First-principles data

CaAgP [P6_3/mmc] was studied in DFT (r2SCAN), where its V/N equals 21 Å³ per atom. When CaAgP (P-62m) is measured, the volume is 19.93 Å³/atom (diffraction).
MgMo2O4 [Fd-3m] was studied in r²SCANh, where its V/N equals 12 Å³ per atom.
Within DFT (r2SCAN), Hf12O23 [Pmm2] (no spin) is found to have a V/N of 13 Å³ per atom.
HfTi5C3 [C2/m] was studied in DFT (r2SCAN), where its V/N equals 14 Å³ per atom.
Bi3AuSe2 [P-3m1] was studied in DFT (r2SCAN), where its V/N equals 29 Å³ per atom.
1T-rhodium ditelluride was studied in r²SCAN+rVV10, where its V/N equals 24 Å³ per atom. Experimentally, RhTe2 (Pa-3) has a volume of 22.27 Å³/atom (diffraction).
Tm3P2 [P-3m1] was studied in r²SCAN+rVV10, where its V/N equals 24 Å³ per atom.
Within DFT (r2SCAN), Sc2CoSn6 [Cmmm] is found to have a V/N of 22 Å³ per atom.
Within r²SCAN+rVV10, Lu3Pd4Si4 [Immm] (no spin) is found to have a V/N of 18 Å³ per atom.
B4 magnesium selenide was studied in r²SCAN+rVV10, where its V/N equals 26 Å³ per atom.
Within DFT (r2SCAN), Sc4S3 [Cmmm] is found to have a V/N of 19 Å³ per atom.
Within DFT (r2SCAN), Sc3InS6 [R3] is found to have a V/N of 21 Å³ per atom.